{"compound": "Mo2BeB", "space_group": "Amm2", "method": "isotropic Eliashberg theory in r2SCAN", "superconducting critical temperature T_c (isotropic Migdal–Eliashberg, r2SCAN) [K]": 1.3}
{"compound": "KLaSe2", "space_group": "R-3m", "method": "Boltzmann equation in r2SCAN", "off-diagonal share of the lattice thermal conductivity at 300 K from r2SCAN Boltzmann transport [%]": 1.80, "lattice thermal conductivity anisotropy ratio κ_max/κ_min at 300 K (BTE, r2SCAN)": 3.08, "300 K lattice thermal conductivity (LTC) in the lowest-κ direction from r2SCAN Boltzmann transport calculations [W/(m·K)]": 1.68, "mean phonon Γ/ω (r2SCAN, 300 K) [%]": 1.3, "mean phonon thermal conductivity at 300 K calculated with the r2SCAN functional [W/(m·K)]": 4.01}
{"compound": "Sr2Y3Te6", "space_group": "C2/m", "method": "r2SCAN+rVV10, from the optical spectrum", "conduction-electron plasma energy [eV]": 2.39}
{"compound": "Co4Ni3", "space_group": "P63/m", "method": "r2SCAN+rVV10", "net spin moment [μB/atom]": 1.35}
{"compound": "Mg2TiIn4", "space_group": "Cmmm", "method": "DFT-r2SCAN", "bulk modulus K [GPa]": 57}
{"compound": "Zr5Si2Sb2 (100) surface", "space_group": "Cmce", "method": "DFT-r2SCAN", "surface energy [J/m²]": 0.80}
{"compound": "SbAs2S4", "space_group": "P1", "method": "r2SCAN+rVV10", "atomic volume [Å³/atom]": 25.2}
{"compound": "Sc5Ge2Se2", "space_group": "Cmce", "method": "DFT-r2SCAN", "net spin moment [μB/atom]": 0.26}
{"compound": "CaAl2O4", "space_group": "P21/m", "method": "r2SCAN+rVV10", "atomic volume [Å³/atom]": 10.3, "experiment": "CaAl2O4 (P21/c): volume 12.76 Å³/atom (diffraction)"}
{"compound": "LiZrSb", "space_group": "P4/nmm", "method": "r2SCAN+D4", "intraband plasma frequency maximised over crystal directions [eV]": 3.13, "ρλ product [10⁻¹⁶ Ω m²]": 29.7, "minimum ρλ over the transport axes [10⁻¹⁶ Ω m²]": 23.1, "highest ρλ among the transport axes [10⁻¹⁶ Ω m²]": 34.7}
{"compound": "Ti2FeSi2", "space_group": "C2/m", "method": "optB88-vdW", "calculated density [g/cm³]": 4.91, "formation energy with respect to competing phases [meV/atom]": 28, "electronic density of states at the Fermi level N(E_F) [per eV per atom]": 0.52}
{"compound": "Nd2Pt2O7", "space_group": "Fd-3m", "system": "temperature: 300, mass of: Pt, mass: 118.7", "method": "Boltzmann equation in r2SCAN, with Pt's mass set to 118.7", "relative coherence contribution to the lattice thermal conductivity at 300 K (BTE, r2SCAN, one element's mass changed) [%]": 4.00, "4-phonon to total scattering rate ratio τ_4ph⁻¹/τ_tot⁻¹ for heat-carrying modes with one element's mass rescaled (phonon BTE, r2SCAN, 300 K) [%]": 7.0, "phonon mean free path at 50% cumulative lattice thermal conductivity at 300 K (BTE, r2SCAN, one element's mass changed) [nm]": 172.8, "κ_L along a at 300 K (BTE, r2SCAN, one element's mass modified) [W/(m·K)]": 13.68, "κ_l,b (300 K, BTE, r2SCAN, mass substitution on one element) [W/(m·K)]": 13.68, "κ_L along c at 300 K (r2SCAN BTE, mass of one atomic species changed) [W/(m·K)]": 13.68}
{"compound": "rhombohedral LaGaO3", "system": "carriers: electrons", "method": "HSE06 with spin-orbit coupling where it matters, over all directions", "electron effective mass m* [m₀]": 0.48}
{"compound": "perovskite KZnF3", "space_group": "Pm-3m", "system": "element: F", "method": "r2SCAN, harmonic", "minimum optical phonon frequency at q = 0 (r2SCAN, imaginary given as negative) [cm⁻¹]": 132, "highest Γ-point phonon frequency without LO-TO splitting (r2SCAN) [cm⁻¹]": 425, "min. cell-doubling phonon freq. (r2SCAN, imaginary as negative) [cm⁻¹]": 62, "max. imag. phonon freq. (r2SCAN, listed as negative, 0 if none) [cm⁻¹]": 0, "highest r2SCAN phonon frequency [cm⁻¹]": 535, "centre of gravity of the r²SCAN vibrational density of states [cm⁻¹]": 215, "experiment": "highest zone-centre phonon 408.1 cm⁻¹ (single crystal, infrared reflectivity at room temperature)"}
{"compound": "Ba4SrO5", "space_group": "R-3m", "method": "DFT-r2SCAN", "shear modulus [GPa]": 40, "modulus of elasticity in tension [GPa]": 103}
{"compound": "KMgP", "space_group": "P4/nmm", "system": "temperature: 300, carriers: electrons, doping: 19", "method": "DFT-r2SCAN", "effective polar optical phonon energy ħω_po [meV]": 32, "longitudinal (P-wave) modulus fed into AMSET [GPa]": 63}